Computed values

Q: What does r²SCAN give for FeGaAl [P4/nmm]?
A: The net magnetic moment μ is 0.00 μ_B/atom.

Q: What does r²SCAN+U give for KLi2FeO3 [Cmcm]?
A: The cell volume per atom is 12.1 Å³/atom.

Task: estimate the r²SCAN result for the (101) surface of Cu2AlBSe4 [I-4].
Answer: specific surface energy 0.38 J/m²

Task: estimate the r²SCAN result for Ba2AgO3 [Immm].
Answer: maximum local magnetic moment 0.13 μ_B, μ<sub>0M</sub> 0.00 T and energy by which FM order is favored over the best competing order -8 meV per magnetic atom

Q: What does r²SCAN+rVV10 give for Tl<sub>3</sub>HoS<sub>3</sub> [P2<sub>1</sub>/m, #11]?
A: The rigidity modulus is 15 GPa and the elastic modulus (E) is 37 GPa.

As measured, Mn3O4 (I41/amd) has a volume of 11.21 Å³/atom (diffraction).
Task: estimate the r²SCAN result for post-spinel trimanganese tetroxide.
Answer: cell volume per atom 10.0 Å³/atom

When SnTe (Fm-3m) is measured, the volume is 31.55 Å³/atom (diffraction).
Q: What does r²SCAN give for cubic tin monotelluride?
A: The cell volume per atom is 32.3 Å³/atom.

As measured, SrSi (Cmcm) has a density of 3.49 g/cm³ (X-ray).
Task: estimate the r²SCAN result for CrB-type strontium monosilicide.
Answer: density ρ 3.47 g/cm3, energy above the lowest-energy combination of other phases -50 meV per atom, cohesive energy E<sub>c</sub> 3.78 eV per atom and total DOS at the Fermi energy 0.28 per eV per atom

Q: What does r²SCAN give for CaNi2SiAs [I4mm]?
A: The density ρ is 5.55 g/cm3, the energy above the lowest-energy combination of other phases is 118 meV per atom, the cohesive energy E<sub>c</sub> is 4.50 eV per atom and the total DOS at the Fermi energy is 0.61 per eV per atom.

Experiment gives BaDy2NiO5 (Immm) a volume of 13.75 Å³/atom (diffraction).
Q: What does r²SCAN+U give for BaDy<sub>2</sub>NiO<sub>5</sub> [Pnma, #62]?
A: The cell volume per atom is 13.6 Å³/atom.

Task: estimate the r²SCAN result for Sr<sub>3</sub>Fe<sub>2</sub>O<sub>5</sub> [Immm, #71] (remark: not an altermagnet).
Answer: spin polarisation of the current along its most favourable direction 0.00 %, largest altermagnetic splitting between spin-up and spin-down bands 0.00 eV and average altermagnetic (AM) splitting of opposite-spin bands 0.000 eV

Q: What does r²SCAN give for a (10-10)-oriented surface of hexagonal HoPdAl?
A: The specific surface energy is 1.49 J/m².

Q: What does PBEsol+DMFT at 600 K with a fixed double counting, paramagnetic give for Mn<sub>6</sub>Fe<sub>7</sub> [I4/mmm, #139] (double counting: fixed, bands: pbesol, kelvin: 600)?
A: The DMFT gap in the paramagnetic phase is 0.0 eV, the maximum persistent local magnetic moment along one axis in the paramagnetic state (DMFT) is 3.09 μ_B and the maximum instantaneous local moment along a single axis (DMFT) is 3.40 μ_B.

Q: What does r²SCAN give for Pd4InSi [Pmc21]?
A: The E<sub>f</sub> is -0.60 eV per atom.

Task: estimate the r²SCAN+U result for monoclinic potassium trifluorochromate(II).
Answer: E<sub>f</sub> -2.87 eV per atom

Task: estimate the r²SCAN result for Y<sub>2</sub>Mo<sub>3</sub>Si<sub>4</sub> [P2<sub>1</sub>/c, #14].
Answer: net magnetic moment μ 0.00 μ_B/atom